Calculated properties

PdZrSe4 in P2/m, #10 was studied in DFT-PBEsol, where its average DOS within approximately ±0.2 eV of the Fermi level equals 0.343 states/eV per atom.

A two-dimensional crystal of Sn3S4Se2 (+1.5% uniaxial strain in its plane, at right angles to a shortest lattice vector, other dimensions held) was studied in DFT-PBEsol, where its mh* (harmonic average over directions) equals 0.392 mₑ, its E_strain equals 1.676 meV per atom and its uniaxial stress (tension positive) equals 1.026 N/m.

Within SevenNet-0+D3(BJ) (machine-learned potential), CuAuClI in Pmm2 is found to have a formation energy of -0.18 eV atom⁻¹.

Within DFT (LDA), ZrPbCl6 in Pmma, #51 (remark: doubtful: it includes the strain energy of another functional's geometry) is found to have a formation energy of -1.44 eV atom⁻¹.

Zn3HgSe4 in Pm (-0.5% biaxial strain in the (010) plane) was studied in MACE-MPA-0+D3(BJ) (machine-learned potential), where its E_strain equals 0.366 meV per atom and its average of the two in-plane principal stresses (tension taken as positive) equals -0.484 GPa.

As measured, NbSi2 (P6422) has a = 4.8, c = 6.6 Å (hexagonal) and a density of 5.45 g/cm³ (pycnometric, pycnometry). C40 NbSi2 in P6422 was studied in DFT (r2SCAN), where its length of lattice vector a equals 4.794 Å, its lattice parameter c equals 6.575 Å, its calculated density equals 5.674 g/cc and its average nearest-neighbor distance ⟨dNN⟩ equals 2.575 Å.

Within DFT-PBE, TlO4I in F-43m, #216 is found to have a calculated density of 4.429 g/cc, an average nearest-neighbor distance ⟨dNN⟩ of 2.082 Å, a length of lattice vector a of 8.401 Å and a mean distance d_avg of the 4 nearest atoms from the I site of 1.801 Å.

Al4PAs3 in Pmm2 was studied in WC (remark: doubtful: it includes the strain energy of another functional's geometry), where its formation energy equals -0.49 eV atom⁻¹.

Within SevenNet-0 (machine-learned potential), ScGaO3 in R-3, #148 is found to have an average volume per atom of 11.0 Å³ per atom.

Ca2WTeO8 in I-4 (-3% biaxial strain in the (100) plane, other dimensions held) was studied in MACE-MPA-0 (machine-learned potential), where its E_strain equals 13.79 meV per atom and its average of the two in-plane principal stresses (tension taken as positive) equals -5.740 GPa.

Experiment gives unstrained Lu2O3 (Ia-3) a band gap of 5.5 eV (optical edge). A-type Lu2O3 (-0.75% biaxial strain in the (0001) plane) was studied in HSE06@PBE, where its calculated band gap equals 5.86 eV.

Within GLLB-SC, Zn4SSe2Te in Aem2, #39 is found to have a mh* (harmonic average over directions) of 0.279 mₑ.

Within DFT-PBE, In2PtLi in Fm-3m, #225 is found to have an average volume per atom of 18.1 Å³ per atom.

AgLaO2 in R-3m, #166 (at 2.5 GPa) was studied in DFT-PBE, where its calculated band gap equals 3.01 eV.

Al2GaYN4 in Cm, #8 was studied in DFT-PBEsol, where its mh* (harmonic average over directions) equals 1.732 mₑ, its arithmetic mean of the Voigt and Reuss shear moduli equals 56.93 GPa, its E_Hill equals 152.7 GPa, its ν (Hill average) equals 0.342 and its isotropic aggregate VP equals 7.260 km s⁻¹.

Within PBE+D3(BJ), PbSi3C4 in Pmm2, #25 (remark: without LO-TO splitting) is found to have a highest optical phonon frequency at Γ of 851 cm⁻¹.

Within rev-vdW-DF2, H in Cmmm, #65 (+2.25% shear strain between [010] and [100]) is found to have a conduction-band effective mass of 0.84 mₑ.

thortveitite-type Mg2As2O7 in C2/m, #12 (-0.8% uniaxial strain along [100]) was studied in HSE06@PBE, where its calculated band gap equals 5.16 eV.

Within HSE06@PBE, InB2P3 in R3, #146 is found to have a calculated band gap of 1.18 eV.

CuSn3O4 in P4mm, #99 was studied in r²SCAN+rVV10, where its average DOS within approximately ±0.2 eV of the Fermi level equals 0.099 states/eV per atom, its electron spin polarization in an energy window around EF equals -43.24 % and its maximum site-projected spin moment equals 0.579 μB.

Within PBE+D3(BJ), NbMo2TiS8 in P3m1, #156 (+1% biaxial strain in the (0001) plane) is found to have a length of lattice vector a of 3.254 Å, a lattice parameter c of 23.72 Å, a calculated density of 4.499 g/cc, an average nearest-neighbor distance ⟨dNN⟩ of 2.428 Å, a minimum first-shell distance around S of 2.409 Å and a longest S–X distance (X = first-shell neighbor) of 2.458 Å.

ordered Hf0.25Zr0.75O2 in R-3m, #166 (at 5 GPa) was studied in DFT-PBE, where its length of lattice vector a equals 3.589 Å, its lattice parameter c equals 35.17 Å, its calculated density equals 7.365 g/cc, its average nearest-neighbor distance ⟨dNN⟩ equals 2.195 Å, its minimum first-shell distance around Zr equals 2.199 Å and its longest Zr–X distance (X = first-shell neighbor) equals 2.204 Å.

Mg3As2 in Pn-3m, #224 (+2.4% biaxial strain in the (001) plane) was studied in DFT (LDA), where its minimum optical phonon frequency ω_min at the Γ point (imaginary modes negative) equals -56.76 cm⁻¹.

As measured, BaO2 (I4/mmm) has a highest zone-centre phonon of 843 cm⁻¹ (powder, Raman). tetragonal BaO2 was studied in DFT-PBE (remark: without LO-TO splitting), where its highest optical phonon frequency at Γ equals 875 cm⁻¹.

Within PET-MAD-S 1.6 (machine-learned potential), InCuSe2 in P3m1, #156 is found to have a minimum optical phonon frequency ω_min at the Γ point (imaginary modes negative) of 32.77 cm⁻¹.

VTaN2 in Imm2, #44 was studied in DFT (r2SCAN), where its average volume per atom equals 9.7 Å³ per atom.

When unstrained WO2 (P21/c) is measured, the volume is 11.09 Å³/atom (diffraction). Within DFT-PBEsol, rutile WO2 (-1% biaxial strain in the (110) plane) is found to have an average volume per atom of 10.7 Å³ per atom.

ordered Hf0.5Zr0.5N in Pmmn, #59 was studied in MACE-MPA-0 (machine-learned potential), where its energy relative to the P-6m2 ordering equals -1.774 meV per atom.

As measured, unstrained TiO2 (P42/mnm) has a volume of 10.41 Å³/atom (diffraction). Within Buckingham (force field), rutile (TiO2) (+1.2% biaxial strain in the (001) plane) is found to have an average volume per atom of 10.3 Å³ per atom.

SnCSi2O8 in Cmmm, #65 was studied in MACE-MPA-0 (machine-learned potential), where its formation energy equals -1.47 eV atom⁻¹.

Within MACE-MPA-0 (machine-learned potential), NbAlO4 in P-4m2, #115 is found to have a minimum optical phonon frequency ω_min at the Γ point (imaginary modes negative) of 31.52 cm⁻¹.

Within GFN1-xTB (tight binding), Sn2GeSi in C2/m (+4.5% biaxial strain in the (100) plane) is found to have an E_strain of 39.88 meV per atom and an average of the two in-plane principal stresses (tension taken as positive) of 4.995 GPa.